DFT results

At the HISS level, tetragonal Pd2PtSc [P4/mmm, no. 123] (remark: without LO-TO splitting) shows a highest zone-center phonon of 208 cm-1.
At the PBEsol level, trigonal MoNaCsCl6 [P312, no. 149] shows a transverse speed of sound in a polycrystal of 1.100 km/s and an elastic Debye temperature of 115.0 K.
According to SCAN+rVV10, herzenbergite (SnS) ((001) biaxial strain, ε = +1.5%) has a volume of 24.8 Å³/atom. Experiment gives unstrained SnS (Pnma) a volume of 24.31 Å³/atom (diffraction).
At the PET-OMat-S (machine-learned potential) level, monoclinic ZnHg2MgSeTe3 [Cm, no. 8] shows a volume of 32.6 Å³/atom.
At the PBEsol level, cubic GaIn3P4 [P-43m, no. 215] shows a highest zone-centre vibration of the computed cell of 327.4 cm⁻¹ and an energy of mixing from InP and GaP in the F-43m structure of 15.90 meV/atom.
According to r2SCAN+D3(BJ)-ATM, trigonal InZnRbBr6 [P312, no. 149] (remark: without LO-TO splitting) has a highest zone-center phonon of 198 cm-1.
At the PBEsol level, cubic SnBaO3 [Pm-3m, no. 221] (remark: doubtful) shows a mean electronic relative permittivity of 4.960 and a long-wavelength refractive index (mean over directions) of 2.227. In experiments on it, the electronic permittivity is 4.3 (cubic perovskite, single crystal, 300 K, spectroscopic ellipsometry) and the refractive index is 1.92 (single crystal, at 1800 nm, melt-grown).
According to HISS, orthorhombic PtRu [Pmmn, no. 59] has a density of states within about 0.2 eV of the Fermi level of 0.647 states/eV per atom and a mean Fermi velocity of 6.494 10⁵ m/s.
At the r2SCAN level, hexagonal Ni5Pt [P-6m2, no. 187] ((0001) biaxial strain, ε = -0.75%) shows a density of states within about 0.2 eV of the Fermi level of 1.344 states/eV per atom, a spin polarisation near the Fermi level of -77.63 %, a largest spin moment on one atom of 0.867 μB, an energy relative to the unstrained cell of 1.667 meV/atom and a mean in-plane stress, positive in tension of -3.315 GPa.
At the r2SCAN+rVV10 level, Pb2TeI2 [R-3m] shows a lowest optical phonon at the zone centre (negative if imaginary) of 39.62 cm⁻¹.
At the r2SCAN level, cubic ZnCu4Sc [F-43m, no. 216] shows a volume of 13.5 Å³/atom.
According to r2SCAN+SOC, tetragonal AlIr2ZrY [I-4m2, no. 119] (+1.2% uniaxial strain parallel to [001]) has a volume of 19.9 Å³/atom.